Calculated properties

With r²SCAN+U, we obtain for CuFeF<sub>6</sub> (P2<sub>1</sub>/c) a magnetic moment of 0.00 μB per atom.
Calculations on Mn<sub>3</sub>Fe<sub>4</sub>Co (P4/nmm) with r2SCAN (remark: the magnetic order is undecided) yield a magnetic moment of 0.00 μB per atom.
Calculations on W<sub>2</sub>CrReB<sub>4</sub> (Pmm2) with r2SCAN yield a magnetic moment of 0.00 μB per atom.
Calculations on Rb2TaSbO6 (C2/m) with r2SCAN yield a magnetic moment of 0.00 μB per atom.
With r2SCAN, we obtain for TaTe<sub>2</sub>Br<sub>6</sub> (C2/m) a magnetic moment of 0.00 μB per atom.
Calculations on Lu4Ir7Ge6 (Im-3m) with PBE yield a magnetic moment of 0.00 μB per atom.
Calculations on BOF (Pmc2<sub>1</sub>) with r²SCAN+D4 yield a magnetic moment of 0.00 μB per atom.
Calculations on BaSiB<sub>2</sub>O<sub>6</sub> (P2<sub>1</sub>/c) with r2SCAN yield a magnetic moment of 0.00 μB per atom.
With r²SCAN+rVV10, we obtain for AgSnSbSe3 (P3m1) a magnetic moment of 0.00 μB per atom.
With r2SCAN, we obtain for ScZnGa<sub>2</sub> (P4/mmm) a magnetic moment of 0.00 μB per atom.
Calculations on Li<sub>2</sub>IrAuZn<sub>2</sub> (P-3m1) with r2SCAN yield a magnetic moment of 0.00 μB per atom.
Calculations on AgVP<sub>2</sub>Se<sub>6</sub> (C2) with PBE yield a magnetic moment of 0.20 μB per atom. In experiments on it, the saturation moment per atom is 0.15 μB (isothermal magnetization).
Calculations on ordered Na<sub>0.5</sub>Li<sub>0.5</sub>MnO<sub>3</sub> (C2/c) with r²SCAN+U (remark: the magnetic order is undecided) yield a magnetic moment of 0.40 μB per atom.
With r²SCAN+rVV10, we obtain for ordered Ba<sub>0.5</sub>Ca<sub>0.5</sub>Cl<sub>2</sub> (P2<sub>1</sub>/m) a magnetic moment of 0.00 μB per atom.
Calculations on Ra<sub>3</sub>Fe<sub>4</sub>O<sub>8</sub>Cl<sub>2</sub> (C2/m) with r2SCAN yield a magnetic moment of 0.00 μB per atom.
Calculations on Ba2Lu2O4Te (P21/c) with PBE yield a magnetic moment of 0.00 μB per atom.
With HSEsol, we obtain for Ba3GeTeS4 (Pnma) a magnetic moment of 0.00 μB per atom.
With r2SCAN, we obtain for Na<sub>4</sub>BeN<sub>2</sub> (R-3m) a magnetic moment of 0.00 μB per atom.
Calculations on Cr<sub>2</sub>Pu<sub>2</sub>S<sub>5</sub> (P2<sub>1</sub>/m) with r2SCAN yield a magnetic moment of 2.00 μB per atom.
Calculations on VTcO<sub>4</sub> (I4<sub>1</sub>md) with r²SCAN+U (remark: the magnetic order is undecided) yield a magnetic moment of 0.67 μB per atom.
Calculations on BeIn2S4 (I-42m) with r2SCAN yield a magnetic moment of 0.00 μB per atom.
Calculations on CaAlGeH (P3m1) with PBE yield a magnetic moment of 0.00 μB per atom.
Calculations on Ir<sub>4</sub>Si<sub>5</sub> (P2<sub>1</sub>/m) with r2SCAN yield a magnetic moment of 0.00 μB per atom.
With r²SCAN+rVV10, we obtain for Cs3TlF4 (I4/mmm) a magnetic moment of 0.00 μB per atom.